According to DFT-HSE06, a nanosheet of CdBr2 (+2% in-plane uniaxial strain perpendicular to the shortest lattice vector, other dimensions fixed) has an ionization energy of 8.0 eV.
At the DFT-r2SCAN level, B-Ta2O5 (C2/c) (+2.25% uniaxial strain along [100], other dimensions held) shows a calculated band gap of 3.4 eV. Measurements on unstrained Ta2O5 (phase not stated) find a band gap of 4.0 eV.
According to PET-OMat-S (machine-learned potential), cubic Y3GeN (Pm-3m, no. 221) has a formation energy of -1.0 eV per atom.
At the MEAM (force field) level, tetragonal Fe5CoNi2 (I4/mmm, no. 139) shows a lowest optical phonon at the zone centre (negative if imaginary) of 122.2 cm⁻¹.
According to DFT-r2SCAN, trigonal Sn6GeSi5 (P3m1, no. 156) (biaxial ε∥ = +0.75%, (11-20) plane) has a strain normal to the (11-20) plane of -0.513 %.
According to DFT-PBEsol, Pd2B (Pnnm) (-1.6% uniaxial strain along [010]) has a volume of 12 Å³ per atom. As measured, unstrained Pd2B (Pnnm) has a volume of 12.47 Å³/atom (diffraction).
At the HSE12s level, monoclinic Mn3Ni2IrSi6 (C2/m, no. 12) shows a density of states within about 0.4 eV of the Fermi level of 0.209 states/eV per atom.
At the rev-vdW-DF2 level, SiSbTe3 (P1) shows a formation energy of 0.0 eV per atom.
According to r²SCAN+D3(BJ), trigonal ZrSn2Se6 (P-3m1, no. 164) has a hole mass (harmonic mean over directions) of 0.312 m_e, a shear modulus (Hill average) of 21.01 GPa, a Young's modulus (Hill average) of 52.07 GPa, an elastic constant C11 of 114.4 GPa and an elastic constant C12 of 28.15 GPa.
According to r²SCAN+rVV10, orthorhombic In2O3 (Cmc21, no. 36) (biaxial ε∥ = -3%, (001) plane) has a volume of 18 Å³ per atom. As measured, unstrained In2O3 (R-3c) has a volume of 12.61 Å³/atom (diffraction).
According to r²SCAN+D3(BJ), triclinic Sc2Si4O11 (P-1, no. 2) (remark: doubtful) has a hole mass (harmonic mean over directions) of 5.640 m_e.
At the DFT-HSE06 level, monoclinic KScS2 (C2, no. 5) (keeping the KAlS2 lattice) shows a calculated band gap of 3.2 eV.
At the DFT-HSE06 level, monoclinic Ti4CoNiAl5 (Pm, no. 6) (-3% biaxial strain parallel to (010), zero out-of-plane strain) shows a density of states within about 0.4 eV of the Fermi level of 0.365 states/eV per atom, an energy relative to the unstrained cell of 29.48 meV/atom and a mean in-plane stress, positive in tension of -11.07 GPa.
At the PET-OMat-S (machine-learned potential) level, monoclinic ScHfTi2N4 (P2/m, no. 10) shows a bulk modulus of 241 GPa.
According to DFT-HSE06, Rb3SF (Pm-3m) has a calculated smallest direct gap of 3.013 eV and a median energy of the optical transitions of 7.020 eV.
According to r²SCAN+D3(BJ), triclinic C6H12Cl2HgN4Se3 (P-1, no. 2) has an electron effective mass of 1.40 electron masses.
According to MACE-MPA-0 (machine-learned potential), Na6CdSn2 (C2/m) has a shear modulus (Hill average) of 6.57 GPa, a Young's modulus (Hill average) of 17.44 GPa, a Poisson's ratio (Hill average) of 0.328, a longitudinal speed of sound in a polycrystal of 2.906 km/s, a transverse speed of sound in a polycrystal of 1.470 km/s and an elastic Debye temperature of 158.6 K.
According to r²SCAN+D3(BJ), rhombohedral Re2SSeTe2 (R3m, no. 160) has a volume of 21 Å³ per atom.
According to AM05, 1:2 ordered perovskite Ba3MgTa2O9 (P = 9 GPa) has an electron effective mass of 0.64 electron masses.
According to DFT-PBEsol, rhombohedral Cd5Zn2Se2Te5 (R3m, no. 160) (remark: doubtful: the gap is so narrow that the bands may be inverted) has a hole mass (harmonic mean over directions) of 0.136 m_e.
According to DFT-r2SCAN, triclinic Ag3AuHg2O8 (P-1, no. 2) (uniaxial [100] strain of -2%) (remark: doubtful) has an electron effective mass of 1.79 electron masses.
At the DFT-HSE06 level, Nb2Rh2AlSb (I-42d) (on the lattice of Nb2Rh2InSb) shows a calculated smallest direct gap of 0.795 eV, a shear modulus (Hill average) of 72.15 GPa, a Young's modulus (Hill average) of 185.9 GPa, an elastic constant C11 of 232.7 GPa, an elastic constant C12 of 105.7 GPa and an elastic constant C13 of 103.1 GPa.
At the PBEsol+DMFT level, tetragonal Fe2Ir4GaAl (P4/mmm, no. 123) shows a largest lasting moment of a d shell in the paramagnet of 2.889 μB and a largest instantaneous moment of a d shell of 3.031 μB.
At the PET-OMat-S (machine-learned potential) level, orthorhombic Co5Cu2 (Immm, no. 71) shows a bulk modulus of 178 GPa.
According to r²SCAN-L, trigonal AgAuNiIn (P3m1, no. 156) has a density of states within about 0.2 eV of the Fermi level of 0.531 states/eV per atom and a mean Fermi velocity of 5.635 10⁵ m/s.
At the SCAN+rVV10 level, monoclinic Nb2V2C3 (C2/m, no. 12) shows a density of states within about 0.2 eV of the Fermi level of 0.493 states/eV per atom.
According to DFT-PBEsol, tetragonal Ta2Ni2AlIn (P-4m2, no. 115) has a bulk modulus of 167 GPa.
According to PET-MAD-S 1.6 (machine-learned potential), tetragonal Y2ScInP4 (I-4m2, no. 119) has a bulk modulus of 86 GPa.
According to SOGGA11, monoclinic CuGeSiP3 (Cm, no. 8) (Cm-type order, 57% pairs of dissimilar atoms) (remark: doubtful: it includes the strain energy of another functional's geometry) has an energy relative to the Cm order with 71% unlike pairs of 47.04 meV/atom.
According to DFT-PBEsol, orthorhombic Bi2Se3 has a volume of 27 Å³ per atom. Experimentally, Bi2Se3 (Pnma) has a volume of 28.11 Å³/atom (diffraction).
According to DFT-HSE06, orthorhombic MnFeCo20Pt2 (Amm2, no. 38) has a calculated band gap of 0.0 eV.
At the DFT-HSE06 level, Ag3TlZrS4 (P-43m) shows a bulk modulus of 33 GPa.